## rock-salt LaP [Fm-3m], at 4 GPa
PBEsol results
unit-cell parameter a: 5.884 Å
ρ: 5.540 g/cc
⟨dNN⟩: 2.942 Å
smallest first-neighbour distance of phosphorus: 2.942 Å
longest P–X distance (X = first-shell neighbor): 2.942 Å
relative volume change: -4.594 %
measured: LaP (Fm-3m) at ambient pressure: density = 5.22 g/cm³; LaP (cubic, Fm-3m) at ambient pressure: a = 6.02 Å

## matlockite (PbFCl) [P4/nmm]
PET-OMAD-S (machine-learned potential) results
volume per atom: 19.9 A^3/atom
measured: volume = 20.32 Å³/atom (diffraction)

## rock-salt ScN
LDA results
volume per atom: 10.8 A^3/atom
measured: volume = 11.39 Å³/atom (diffraction)

## Hf2CN [P4/mmm]
r²SCAN results
average DOS within approximately ±0.4 eV of the Fermi level: 0.197 states/eV per atom